DFT-HSE06 gives Be4N12P6S [I-43m] a computed minimum direct band gap of 5.91 eV.
DFT-r2SCAN gives LaYS2 [R-3m] a ρ of 5.22 g cm⁻³, an energy relative to the most stable decomposition products of -2 meV per atom, a cohesive energy (E_coh) of 5.84 eV per atom and a density of states at the Fermi energy of 0.48 per eV per atom.
r2SCAN+rVV10 predicts that CuS2Y [Pnma] has an atomic volume of 20.5 Å³/atom. In experiments on it, the volume is 21.06 Å³/atom (diffraction).
VASP (PBEsol) gives SiGe:In (5% Ge, N_In = 10^16.1 cm⁻³, T_growth = 580 °C) (remark: in holes, at the solubility limit) a doping limit in cm⁻³ (log10) of 16.28.
DFT-r2SCAN predicts that CN4Ti8 [P-4m2] has an E_form of -1.44 eV per atom.
DFT-HSE06 predicts that Cl12WZn3 [P-31m] has a computed electronic band gap of 2.69 eV.
effective-mass theory with HSE06 parameters predicts that GaP (dopant: Mg, doping level: 1×10¹³/cm³, strain: +0.44%) has an RMS radius of 2.49 nm.
DFT-PBE predicts that CeS [Fm-3m] has a total magnetic moment per atom of 0.00 μ_B/atom.
DFT-r2SCAN gives cubic perovskite HfS3Sr(1 1 0) surface a valence band maximum below the vacuum level of 5.91 eV.
DFT-r2SCAN predicts that Cs2NiF6 [Fm-3m] has an electronic contribution to the dielectric constant from r2SCAN of 2.26.
DFT-r2SCAN predicts that CdCu2Nd2 [P4/mbm] has an atomic volume of 22.8 Å³/atom.
DFT-PBE predicts that AlGa2Pd4Zn [P4/mmm] has an E_form of -0.64 eV per atom.